{"formula": "rock-salt TiS", "xc": "PW91", "remark": "doubtful: it includes the strain energy of another functional's geometry", "energy per atom referenced to the R3̄m structure [meV atom⁻¹]": 135.2}
{"formula": "NbMoTi2Si4", "sg": "Pmm2", "xc": "r2SCAN meta-GGA", "V/N [A^3/atom]": 14.9}
{"formula": "cubic Pt1 Ti2 V1", "sg": "Fm3̄m", "xc": "PET-OMat-S (machine-learned potential)", "formation energy per atom [eV/atom]": -0.51}
{"formula": "MgZnO2", "sg": "R3m", "xc": "PBE+D3(BJ)", "V/N [A^3/atom]": 12.1}
{"formula": "diamond (C)", "xc": "GFN1-xTB (tight binding)", "directionally averaged hole effective mass (harmonic mean) [m_e]": 0.427, "expt.": "hole mass 1.1 m_e (diamond, single crystal, 1e+16 carriers per cm³, 300 K, type IIb, p-type, optical)"}
{"formula": "rhombohedral Bi2 Li1 Na1 O6", "sg": "R3", "xc": "HSE06@PBE", "theoretical min. direct gap [eV]": 1.645}
{"formula": "tetragonal O5 V2", "sg": "I4/mmm", "xc": "LAK", "remark": "doubtful: it includes the strain energy of another functional's geometry", "formation energy per atom [eV/atom]": -2.31, "expt.": "O5 V2 (Pmmn): formation enthalpy -1551 kJ/mol (powder, 298 K, standard enthalpy quoted from the CRC Handbook)"}
{"formula": "cubic Bi1 Fe1 O6 Pb1 Sr1", "sg": "F4̄3m", "case": "under 4 GPa", "xc": "MACE-MPA-0 (machine-learned potential)", "V/N [A^3/atom]": 13.6}
{"formula": "orthorhombic Al1 Li1 P3 Ta1", "sg": "Ama2", "xc": "r2SCAN meta-GGA", "remark": "doubtful: it relaxed to a cell whose proportions differ from the given one's by over 8%", "V/N [A^3/atom]": 20.0}
{"formula": "tetragonal Mn1 Se1", "sg": "I4̄m2", "case": "ε_biax = -3.6% in the (110) plane", "xc": "revPBE", "largest single-site spin moment (m_max) [μB]": 4.061}
{"formula": "monoclinic ordered Hf₀.₅Zr₀.₅Se₂", "sg": "C2/m", "case": "uniaxial [100] strain of -3%", "xc": "PET-OMat-S+D3(BJ) (machine-learned potential)", "strain-induced change in total energy [meV atom⁻¹]": 3.457, "uniaxial stress (+ tensile, − compressive) [GPa]": -1.562}
{"formula": "Sc2CO", "sg": "R-3m", "case": "+1.6% biaxial strain in the (0001) plane, other dimensions held", "xc": "r2SCAN meta-GGA", "strain-induced change in total energy [meV atom⁻¹]": 7.898, "mean biaxial stress (tension positive) [GPa]": 6.708}